DFT results

As measured, BN (hexagonal, P63/mmc) has a band gap of 6.5 eV (approximate value). We ran AM05 on w-BN and found that its computed band gap is 4.96 eV.

When Co2Ag2Al3 (space group Cm) is calculated with GGA-PBE, the computed band gap is 0.00 eV.

We ran optB88-vdW on the (010) orthorhombic Ca2SnGe surface (space group Amm2) (film thickness 9.4 Å) and found that its computed band gap is 0.00 eV.

Experiment gives bulk SnS2 (4-layer polytype, P63mc) a band gap of 2.22 eV (optical absorption). When a sheet of 4H-SnS2 (1L nanosheet) is calculated with PBE+D2, the computed band gap is 1.57 eV.

When the (11-20) rhombohedral MgZrN2 surface (space group R-3m) (film thickness 9.7 Å) is calculated with HSE, the computed band gap is 2.35 eV.

We ran LDA on a sheet of SnBiSbTe4 (space group R3m) (2 layers) and found that its computed band gap is 0.43 eV.

We ran PBE0@PBE on a sheet of monoclinic Bi4S3Se3 (space group Pm) (2-layer slab) and found that its computed band gap is 2.23 eV.

We ran GGA-PBE on the (100) tetragonal TiFeSb4 surface (space group I422) (film thickness 13.3 Å) and found that its computed band gap is 0.00 eV.

We ran HSE06@PBE on a sheet of WSeTe (space group P63mc) (1 layer) and found that its computed band gap is 1.94 eV.

When Cs2Al2As2O7 (space group Imm2) is calculated with r²SCAN, the computed band gap is 4.04 eV.

We ran TPSS on monoclinic InAl5N6 (space group Pm) and found that its computed band gap is 2.14 eV.

Measurements on AlN (wurtzite, P63mc) find a band gap of 6.28 eV (300 K). We ran HSE06@PBE on cubic AlN (space group Fm-3m) and found that its computed band gap is 5.98 eV.

When monoclinic In2GaB2AlAs6 (space group Cm) is calculated with optB88-vdW (remark: doubtful: the gap is so narrow that the bands may be crossed or inverted), the computed band gap is 0.14 eV.

In experiments on bulk Si (4-layer polytype, P63/mmc), the band gap is 1.2 eV (optical transmission). We ran PBE0@PBE on the (10-10) hexagonal diamond Si surface (H-terminated 16.7 Å slab) (remark: doubtful: differences from other cells or methods may come from unequal k-meshes, smearings or other settings) and found that its computed band gap is 1.95 eV.

In the lab, bulk TlSe (I4/mcm) shows a band gap of 0.74 eV (298 K). When the (10-10) hexagonal TlSe surface (space group P63/mmc) (film thickness 4.5 Å) is calculated with PBE+D3(BJ), the computed band gap is 0.00 eV.

Experiment gives Mo0.5W0.5Se2 (monolayer, P63/mmc) an optical gap of 1.57 eV (monolayer, 300 K, photoluminescence). We ran HSE06@PBE on a sheet of monoclinic WMoSe4 (space group C2/m) (1L nanosheet) and found that its computed band gap is 2.04 eV.